With DFT-HSE06, we obtain for YTiIr2 in P4/mmm a near-Fermi-level density of states (DOS, window half-width ≈ 0.2 eV) of 0.625 states/eV per atom and an average Fermi velocity of 3.746 10⁵ m/s. With HISS, we obtain for tetragonal Ti3Pd5 in No. 123 a near-Fermi-level density of states (DOS, window half-width ≈ 0.2 eV) of 0.382 states/eV per atom. Calculations on Sr3CaCu2 in P4/mmm with BEEF-vdW yield a near-Fermi-level density of states (DOS, window half-width ≈ 0.2 eV) of 1.007 states/eV per atom. With DFT (LDA), we obtain for TaMoS3Te in P3m1 (-1% biaxial strain in the (0001) plane) a near-Fermi-level density of states (DOS, window half-width ≈ 0.2 eV) of 0.841 states/eV per atom and a maximum atom-resolved spin moment of 0.000 Bohr magnetons. With DFT (LDA), we obtain for trigonal ReWS3Se in No. 156 a near-Fermi-level density of states (DOS, window half-width ≈ 0.2 eV) of 0.387 states/eV per atom. With r2SCAN-L, we obtain for hexagonal LaPdSi in No. 187 (-2.4% uniaxial strain parallel to [1-100]) a near-Fermi-level density of states (DOS, window half-width ≈ 0.2 eV) of 0.724 states/eV per atom, an average Fermi velocity of 3.887 10⁵ m/s, a strain energy of 3.011 meV per atom and an axial stress under uniaxial loading (tensile positive) of -1.957 GPa. Calculations on orthorhombic BaSrPdAg in No. 38 with DFT-r2SCAN yield a near-Fermi-level density of states (DOS, window half-width ≈ 0.2 eV) of 0.492 states/eV per atom and an average Fermi velocity of 5.149 10⁵ m/s. With LAK, we obtain for rhombohedral Ti2GaN in No. 160 a near-Fermi-level density of states (DOS, window half-width ≈ 0.2 eV) of 0.428 states/eV per atom and an average Fermi velocity of 3.844 10⁵ m/s. With WC, we obtain for YPd4Ag in F-43m a near-Fermi-level density of states (DOS, window half-width ≈ 0.2 eV) of 0.784 states/eV per atom. With HSEsol, we obtain for manganese aluminium boride MAB phase in No. 65 (+2% isotropic strain within the (001) plane) (remark: doubtful: the run may have ended in a false, metastable or unconverged electronic or spin state) a near-Fermi-level density of states (DOS, window half-width ≈ 0.2 eV) of 0.113 states/eV per atom, a near-EF spin polarization of 93.58 % and a maximum atom-resolved spin moment of 0.623 Bohr magnetons. As measured, unstrained Mn2AlB2 (Cmmm) has an ordered moment of 0.71 μB (for Mn, 1.6 K, neutron powder diffraction). With WC, we obtain for tetragonal Zr2NbAu in No. 123 a near-Fermi-level density of states (DOS, window half-width ≈ 0.2 eV) of 1.038 states/eV per atom. With DFT (LDA), we obtain for Pd2InAl in Fm-3m a near-Fermi-level density of states (DOS, window half-width ≈ 0.2 eV) of 0.308 states/eV per atom and a relative energy vs. the P4/mmm polymorph of 64.78 meV per atom. Calculations on FeB-type HfSi in Pnma (at 5 GPa) with DFT-PBEsol yield a near-Fermi-level density of states (DOS, window half-width ≈ 0.2 eV) of 0.217 states/eV per atom. With vdW-DF3-opt2, we obtain for tetragonal CaAg2GaS4 in No. 121 (in the unit cell of SrAg2GaS4) a near-Fermi-level density of states (DOS, window half-width ≈ 0.2 eV) of 0.316 states/eV per atom. Calculations on monoclinic Ga3AlN3As in No. 6 (+2.4% (001) biaxial strain, out-of-plane dimension fixed) with DFT-PBEsol yield a near-Fermi-level density of states (DOS, window half-width ≈ 0.2 eV) of 0.060 states/eV per atom, a strain energy of 15.27 meV per atom and an average of the two in-plane principal stresses (tension taken as positive) of 7.171 GPa. With r2SCAN+rVV10, we obtain for tetragonal Hf3Ru2Ir in No. 123 a near-Fermi-level density of states (DOS, window half-width ≈ 0.2 eV) of 0.455 states/eV per atom. Calculations on tetragonal Ba2P in No. 141 with DFT-PBEsol yield a near-Fermi-level density of states (DOS, window half-width ≈ 0.2 eV) of 0.682 states/eV per atom, an isotropic shear modulus μ (Hill approximation) of 10.71 GPa, a modulus of elasticity (Hill average) of 26.80 GPa, an elastic stiffness c11 of 55.98 GPa, an elastic stiffness c12 of 9.34 GPa and an elastic stiffness c13 of 8.73 GPa. Calculations on cubic ZrIrCuIn in No. 216 with rSCAN yield a near-Fermi-level density of states (DOS, window half-width ≈ 0.2 eV) of 0.665 states/eV per atom and an average Fermi velocity of 3.950 10⁵ m/s. With HISS+SOC, we obtain for monoclinic Ta2Ru2IrCo3 in No. 12 a near-Fermi-level density of states (DOS, window half-width ≈ 0.2 eV) of 0.460 states/eV per atom. With DFT-HSE06, we obtain for tetragonal ordered Zr0.5Ti0.5VSi in No. 99 a near-Fermi-level density of states (DOS, window half-width ≈ 0.2 eV) of 0.391 states/eV per atom. Calculations on tetragonal BaCa2LaNi in No. 123 with DFT-PBEsol yield a near-Fermi-level density of states (DOS, window half-width ≈ 0.2 eV) of 0.960 states/eV per atom, an isotropic shear modulus μ (Hill approximation) of 15.63 GPa, a modulus of elasticity (Hill average) of 39.34 GPa, an elastic stiffness c11 of 48.35 GPa, an elastic stiffness c12 of 10.06 GPa and an elastic stiffness c13 of 17.22 GPa. With DFT-r2SCAN, we obtain for tetragonal MgLa2Y in No. 99 (+1.6% (001) biaxial strain, out-of-plane dimension fixed) a near-Fermi-level density of states (DOS, window half-width ≈ 0.2 eV) of 1.310 states/eV per atom, an average Fermi velocity of 2.792 10⁵ m/s, a strain energy of 3.450 meV per atom and an average of the two in-plane principal stresses (tension taken as positive) of 0.997 GPa. With DFT (LDA), we obtain for WNi in Cmcm a near-Fermi-level density of states (DOS, window half-width ≈ 0.2 eV) of 0.726 states/eV per atom. Calculations on NiSi in Pmmn (+2.25% shear strain between [001] and [010]) with DFT-r2SCAN yield a near-Fermi-level density of states (DOS, window half-width ≈ 0.2 eV) of 0.258 states/eV per atom, an average Fermi velocity of 5.995 10⁵ m/s, a strain energy of 2.469 meV per atom and a shearing stress of 3.106 GPa. Calculations on TiCuAl4 in P4/mmm with DFT-HSE06 yield a near-Fermi-level density of states (DOS, window half-width ≈ 0.2 eV) of 0.402 states/eV per atom. With DFT (LDA), we obtain for monoclinic GaAl3N3As in No. 8 (under 4 GPa) a near-Fermi-level density of states (DOS, window half-width ≈ 0.2 eV) of 0.089 states/eV per atom. With DFT-HSE06, we obtain for orthorhombic LaCuPdAu in No. 47 a near-Fermi-level density of states (DOS, window half-width ≈ 0.2 eV) of 0.442 states/eV per atom and an average Fermi velocity of 5.361 10⁵ m/s. With WC, we obtain for tetragonal NbZrTa2Ge2 in No. 107 a near-Fermi-level density of states (DOS, window half-width ≈ 0.2 eV) of 0.379 states/eV per atom. With TPSS, we obtain for ZrNbRe2 in P4/mmm (+2.25% shear strain between [100] and [001]) a near-Fermi-level density of states (DOS, window half-width ≈ 0.2 eV) of 0.600 states/eV per atom and an average Fermi velocity of 5.338 10⁵ m/s. Calculations on IrPtNi2Si2 in P4mm with r2SCAN+SOC yield a near-Fermi-level density of states (DOS, window half-width ≈ 0.2 eV) of 0.427 states/eV per atom. With HSE03, we obtain for hexagonal TaNiGa in No. 189 a near-Fermi-level density of states (DOS, window half-width ≈ 0.2 eV) of 0.294 states/eV per atom. Calculations on ScTaAg in P4/nmm with TM yield a near-Fermi-level density of states (DOS, window half-width ≈ 0.2 eV) of 0.811 states/eV per atom.